DFT results

We ran DFT (r2SCAN) on InAlAs2 (space group Amm2) (on the lattice of InAlSb2) and found that its average nearest-neighbor distance ⟨d_NN⟩ is 2.669 Å and its avg. NN distance at the As site (5 neighbors) is 2.844 Å.
When W2Mo2Ge3Si5 (space group Amm2, #38) is calculated with RPBE, the N(E) within ~0.4 eV of E_F is 0.163 states/eV per atom.
We ran DFT-PBE on Sr2AgGaO4 (space group P4/mmm, #123) (shear strain of +4.5% between the [110] and [001] directions) and found that its ΔE vs. the undeformed cell is 1.520 meV atom⁻¹ and its shear component of the stress tensor is 0.714 GPa.
When HfNbVMoO8 (space group Pmmm, #47) is calculated with DFT-PBEsol, the volume is 11.3 Å^3/atom.
We ran DFT-PBEsol on Hf3NbO8 (space group P2/m, #10) (remark: doubtful) and found that its N(E) within ~0.4 eV of E_F is 0.262 states/eV per atom.
When Al2SeS (space group P-6m2, #187) is calculated with PBE+D3(BJ), the orientationally averaged effective hole mass (harmonic average) is 0.510 m_e, the G_H is 19.75 GPa, the E_Hill is 49.32 GPa, the elastic tensor component C11 is 102.3 GPa and the elastic tensor component C12 is 27.66 GPa.
When a two-dimensional structure of W3S5Te (in-plane strain: -0.75%, biaxial) is calculated with DFT-PBEsol, the calculated minimum direct band gap is 1.928 eV.
We ran DFT-PBE on Cu2AlGaSe4 (space group P-3m1, #164) and found that its elastic tensor component C13 is 31.45 GPa, its elastic tensor component C33 is 213.0 GPa and its elastic tensor component C44 is 3.95 GPa.
When YScAlN3 (space group P3m1, #156) (+1.5% isotropic strain within the (0001) plane) is calculated with DFT-PBEsol, the lattice parameter a is 3.228 Å, the c is 7.651 Å, the mass density is 4.879 g/cm^3, the average nearest-neighbor distance ⟨d_NN⟩ is 2.229 Å, the shortest N nearest-neighbour distance is 2.163 Å and the largest N–ligand distance in the first coordination shell is 2.354 Å.
When In2GaAlSe6 (space group P-6m2, #187) is calculated with DFT-PBE, the bulk elastic modulus is 57 GPa.
When Ba3Cr2O6 (space group I4/mmm, #139) is calculated with PBE+U, the volume is 15.9 Å^3/atom.
When zirconium(IV) silicate (space group P2, #3) is calculated with DFT-PBE, the avg. NN distance at the Zr site (4 neighbors) is 1.964 Å.
When NiIrCl6 (space group C2, #5) (uniaxial [100] strain of -1.5%) is calculated with DFT (LDA), the volume is 18.9 Å^3/atom.
When Sc5InN6 (space group C2/m, #12) (+1.6% isotropic strain within the (001) plane) is calculated with PET-OMAD-S (machine-learned potential), the ΔE vs. the undeformed cell is 6.944 meV atom⁻¹ and the mean in-plane normal stress in the tension-positive convention is 5.914 GPa.
We ran vdW-DF on MgZnSn2O6 (space group Pm, #6) and found that its average electron effective mass is 0.18 m_e.
We ran LAK on Cs2AgLaCl6 (space group Fm-3m) and found that its calculated minimum direct band gap is 4.274 eV.
When PbSnSbCl (space group Amm2, #38) is calculated with DFT-PBEsol, the ΔH_f is -0.26 eV atom⁻¹.
When ZrTaNb2N4 (space group R-3m) is calculated with MACE-MPA-0 (machine-learned potential), the elastic tensor component C44 is 137.9 GPa.
When InGaSb2 (space group F-43m) is calculated with DFT-PBEsol, the mass density is 5.658 g/cm^3, the average nearest-neighbor distance ⟨d_NN⟩ is 2.701 Å and the lattice parameter a is 12.62 Å.
We ran DFT-PBEsol on RuCoSi4 (space group P4/mmm, #123) and found that its volume is 13.6 Å^3/atom.
When bismuth antimonate (space group Cmmm, #65) (+0.8% isotropic strain within the (001) plane) is calculated with r2SCAN+SOC (remark: doubtful), the average electron effective mass is 0.70 m_e.
When In2BP2As (space group I-4m2, #119) is calculated with MACE-MPA-0 (machine-learned potential), the lowest optical phonon frequency at Γ (imaginary shown as negative) is 40.18 cm^-1.
When Al4PAs2Sb (space group Pmm2, #25) is calculated with PBE+D4, the ΔH_f is -0.36 eV atom⁻¹.
When a two-dimensional structure of BiSbS3 (ΔL/L_0 = +1.5% along the in-plane direction orthogonal to a shortest lattice vector, other dimensions clamped) is calculated with DFT-PBEsol, the calculated bandgap is 0.68 eV.
As measured, unstrained WO3 (monoclinic, P21/c) has a band gap of 2.8 eV. When alpha-tungstia (space group P4/nmm, #129) (uniaxial [110] strain of +1%) is calculated with DFT-PBE, the calculated bandgap is 0.58 eV.
We ran SevenNet-l3i5 (machine-learned potential) on LaLuAl2O6 (space group P-3m1, #164) and found that its lowest optical phonon frequency at Γ (imaginary shown as negative) is 84.23 cm^-1.
When VSnSe4 (space group P-3m1, #164) (-1.2% isotropic strain within the (0001) plane) is calculated with PBE+D3(BJ), the spin polarization P close to the Fermi level is 66.44 %, the maximum local spin moment is 1.236 μ_B, the ΔE vs. the undeformed cell is 2.274 meV atom⁻¹ and the mean in-plane normal stress in the tension-positive convention is -1.429 GPa.
When diantimony triselenide (space group Pnma, #62) (+2% isotropic strain within the (100) plane) is calculated with PBE+D3(BJ), the orientationally averaged effective hole mass (harmonic average) is 0.481 m_e, the ΔE vs. the undeformed cell is 4.965 meV atom⁻¹ and the mean in-plane normal stress in the tension-positive convention is 1.497 GPa.
We ran DFT-PBEsol on Fe7CoPdNi5 (space group P4mm) (remark: doubtful) and found that its magnetic moment is 1.65 μB/atom.
We ran DFT-PBE on Sr2HfTiO6 (space group P4/mmm, #123) (4 GPa) and found that its average electron effective mass is 0.65 m_e.
When InAg3 (space group Fm-3m, #225) is calculated with WC, the N(E) within ~0.2 eV of E_F is 0.264 states/eV per atom.
In experiments on Pt (Fm-3m), the shear modulus is 61 GPa (polycrystal, 291 K, pure, cast), the Young's modulus is 168 GPa (isotropic), the C11 is 346.7 GPa (single crystal, 300 K) and the C12 is 245.8 GPa (single crystal, 300 K, inelastic X-ray scattering). When face-centered cubic platinum is calculated with DFT (LDA), the N(E) within ~0.2 eV of E_F is 1.746 states/eV per atom, the average band velocity magnitude at E_F is 4.454 10⁵ m/s, the G_H is 78.04 GPa, the E_Hill is 216.4 GPa, the elastic tensor component C11 is 390.9 GPa and the elastic tensor component C12 is 282.0 GPa.